Computed values

Formula & Space group & System & Theory & Remark & Result & lab value \\
\hline
trigonal Sn3CGe2 & P3m1 & Sb incorporated on the Sn sublattice (next to 4 Ge), 1 in every 12 substituted & MACE-MPA-0 (machine-learned potential) & - & substitutional energy 0.4 eV & - \\
rhombohedral CdSnPAs & R3m & (11-20) facet, 6.4 Å thick & GGA-PBE & - & density of states within about 0.2 eV of the Fermi energy 0.349 states/eV per atom & - \\
epsilon-CoSi & - & Au incorporated on the Co sublattice, 1 in every 16 substituted & LAK & doubtful: it includes the strain energy of another functional's geometry & substitutional energy 2.9 eV & - \\
hexagonal LuS & P6_3/mmc & - & BLYP & doubtful: it includes the strain energy of another functional's geometry & E_form -1.7 eV atom⁻¹ & LuS (Fm-3m): formation enthalpy -416.6 kJ/mol (powder, 298 K, Knudsen effusion mass spectrometry with Gibbs-Duhem integration) \\
trigonal In3NPAs & P3m1 & - & DFT-LDA & - & density of states within about 0.4 eV of the Fermi energy 0.115 states/eV per atom & - \\
orthorhombic GeSiO4 & C222_1 & (110) facet, 5.0 Å thick & vdW-DF-cx & - & electron affinity χ 3.9 eV & - \\
monoclinic ZrSnS2Se2 & Pm & - & PBE+D3(BJ) & doubtful & density of states within about 0.4 eV of the Fermi energy 0.179 states/eV per atom & - \\
monoclinic SnGeSe4 & P2/m & P incorporated on the Se sublattice (next to 2 Ge and 1 Sn), 1 in every 16 substituted & DFT-LDA & doubtful: it relaxed to a cell whose proportions differ from the given one's by over 8% & substitutional energy 1.3 eV & - \\